{"formula": "Au2Cu2O3", "sg": "I41/amd", "xc": "r²SCAN", "spin polarization P close to the Fermi level [%]": 1.38}
{"formula": "BaGe3O4", "sg": "P-62c", "case": "+1.6% biaxial strain in the (10-10) plane", "xc": "r²SCAN", "hole conductivity effective mass (directional harmonic mean) [m0]": 0.862, "total energy per atom referenced to zero strain [meV per atom]": 2.625, "average in-plane stress (tensile positive) [GPa]": 1.626}
{"formula": "ordered Hg₀.₅Zn₀.₅S₀.₅Se₀.₅", "sg": "P6₃mc", "xc": "Stillinger-Weber (force field)", "incompressibility [GPa]": 71}
{"formula": "ScPtCu2", "sg": "P4/mmm", "xc": "HSE06", "computed energy gap [eV]": 0.0}
{"formula": "Ti₆Co₅Ir", "sg": "Immm", "case": "under uniaxial strain of +2% in the [010] direction", "xc": "PBEsol", "atomic volume [Å³ per atom]": 13}
{"formula": "HfAgF6", "sg": "P4/mmm", "case": "P4/mmm order with 33% unlike pairs", "xc": "LDA", "DOS near E_F (about ±0.4 eV) [states/eV per atom]": 0.131}
{"formula": "C₂₆H₁₈N₄Ni", "sg": "Cmc2₁", "case": "pressurized to 6 GPa", "xc": "HSE06", "electron effective mass m* [m0]": 1.51}
{"formula": "AgTaO3", "sg": "Pm-3m", "case": "on the lattice of KTaO3", "xc": "HSE06", "computed direct band gap [eV]": 3.651, "hole conductivity effective mass (directional harmonic mean) [m0]": 1.540, "arithmetic mean of the Voigt and Reuss shear moduli [GPa]": 101.4, "polycrystalline Young's modulus (Hill) [GPa]": 261.3, "single-crystal elastic constant C11 [GPa]": 423.8, "single-crystal elastic constant C12 [GPa]": 97.02}
{"formula": "Al₃Cu₇", "sg": "Cm", "xc": "BEEF-vdW", "DOS near E_F (about ±0.2 eV) [states/eV per atom]": 0.218}
{"formula": "ordered Y₂Si₀.₅Ge₀.₅S", "sg": "Cmmm", "xc": "PBEsol", "computed energy gap [eV]": 0.0}
{"formula": "cesium manganese tribromide", "sg": "P6₃/mmc", "case": "(0001) biaxial strain, ε = +1%", "xc": "PBEsol+U", "remark": "not the ground state; doubtful", "hole conductivity effective mass (directional harmonic mean) [m0]": 0.967}
{"formula": "Ba₂MnB₂O₆", "sg": "C2/m", "case": "ferromagnetic", "xc": "LDA+U", "largest atomic spin magnetic moment [Bohr magnetons]": 4.609}
{"formula": "TaReGe", "sg": "P6̄2m", "xc": "r²SCAN", "heat of formation [eV atom⁻¹]": -0.2}
{"formula": "GaAl₄BP₆", "sg": "Cm", "case": "+3% [010] uniaxial strain, lateral dimensions fixed", "xc": "r²SCAN", "hole conductivity effective mass (directional harmonic mean) [m0]": 0.403, "total energy per atom referenced to zero strain [meV per atom]": 8.593, "stress along the uniaxial loading direction (positive for tension) [GPa]": 4.760}
{"formula": "FeNiAl2", "sg": "P4/mmm", "xc": "HSE12", "DOS near E_F (about ±0.2 eV) [states/eV per atom]": 0.207, "average band velocity magnitude at E_F [10⁵ m/s]": 7.526}
{"formula": "cubic Laves phase ScNi₂", "xc": "r²SCAN", "atomic volume [Å³ per atom]": 13, "expt.": "volume = 13.72 Å³/atom (diffraction)"}
{"formula": "ScPt5Sb", "sg": "P4/mmm", "xc": "r²SCAN", "cell length a [angstrom]": 4.021, "c-axis lattice parameter [angstrom]": 7.487, "density [g cm⁻³]": 15.67, "average nearest-neighbor distance ⟨d_NN⟩ [angstrom]": 2.722, "shortest Sc nearest-neighbour distance [angstrom]": 2.808, "first-shell Sc bond distance (max.) [angstrom]": 2.843}
{"formula": "CdInAsS", "sg": "R3m", "xc": "SOGGA", "single-crystal elastic constant C44 [GPa]": 18.66, "ν_VRH": 0.335, "longitudinal sound velocity v_l (polycrystalline) [km/s]": 4.093, "shear sound speed (polycrystalline) [km/s]": 2.040, "θ_D from elastic constants [K]": 229.1}
{"formula": "Fe₅Co₂", "sg": "C2/m", "case": "under uniaxial strain of -1.5% in the [010] direction", "xc": "PBEsol", "DOS near E_F (about ±0.2 eV) [states/eV per atom]": 0.712, "spin polarization P close to the Fermi level [%]": -12.16, "largest atomic spin magnetic moment [Bohr magnetons]": 2.527, "total energy per atom referenced to zero strain [meV per atom]": 1.762, "stress along the uniaxial loading direction (positive for tension) [GPa]": -3.169}
{"formula": "YIrFeB₂", "sg": "I4̄m2", "xc": "MACE-MPA-0 (machine-learned potential)", "lowest optical phonon frequency at Γ (imaginary shown as negative) [cm⁻¹]": 116.0}
{"formula": "NbZrPt₂S₈", "sg": "C2/m", "xc": "rev-vdW-DF2", "DOS near E_F (about ±0.4 eV) [states/eV per atom]": 0.253}
{"formula": "ordered In₀.₄Ga₀.₆As₀.₂Sb₀.₈", "sg": "R3m", "xc": "PET-OMat-S (machine-learned potential)", "arithmetic mean of the Voigt and Reuss shear moduli [GPa]": 23.39, "polycrystalline Young's modulus (Hill) [GPa]": 59.10, "single-crystal elastic constant C11 [GPa]": 76.60, "single-crystal elastic constant C12 [GPa]": 26.71, "single-crystal elastic constant C13 [GPa]": 20.54, "single-crystal elastic constant C33 [GPa]": 86.05}
{"formula": "Zr₃Bi₂As", "sg": "Cmcm", "xc": "r²SCAN", "θ_D from elastic constants [K]": 307.1}
{"formula": "Co₅Al", "sg": "P6̄2m", "case": "(0001) biaxial strain, ε = +2%", "xc": "PBEsol+DMFT", "largest long-lived d-shell local moment in the paramagnetic state [Bohr magnetons]": 0.642, "largest unscreened (instantaneous) d-shell local moment [Bohr magnetons]": 1.552, "mass enhancement m*/m": 2.004}